{"compound": "GeSiO4", "space_group": "I-4", "system": "-3% biaxial strain in the (001) plane, other dimensions held", "method": "WC", "calculated E_g (direct) [eV]": 4.889}
{"compound": "Ce3ZrO8", "space_group": "C2/m", "method": "hybrid DFT (HSE06)", "calculated E_g (direct) [eV]": 3.728}
{"compound": "1T-HfSe2", "space_group": "P-3m1", "system": "+3% biaxial strain in the (0001) plane", "method": "GW (G0W0@PBE)", "calculated E_g (direct) [eV]": 2.066, "observed": "unstrained HfSe2 (1T, P-3m1): smallest direct gap 2.02 eV (reflectivity)"}
{"compound": "Pt2S3Se", "space_group": "P3m1", "method": "r2SCAN+rVV10", "calculated E_g (direct) [eV]": 0.707}
{"compound": "YScO3", "space_group": "I4/mcm", "method": "DFT (r2SCAN)", "calculated E_g (direct) [eV]": 3.520}
{"compound": "NaCu7O4", "space_group": "C2/m", "method": "PBE+D4", "calculated E_g (direct) [eV]": 0.914}
{"compound": "Na2SnCl6", "space_group": "Fm-3m", "method": "PW91", "calculated E_g (direct) [eV]": 2.297}
{"compound": "wurtzite GaN", "space_group": "P6_3mc", "system": "(0001) biaxial strain, ε_∥ = +3%, ε_⊥ = 0", "method": "GW (G0W0@PBE)", "calculated E_g (direct) [eV]": 2.541, "observed": "unstrained GaN (wurtzite, P63mc): band gap 3.5 eV (300 K)"}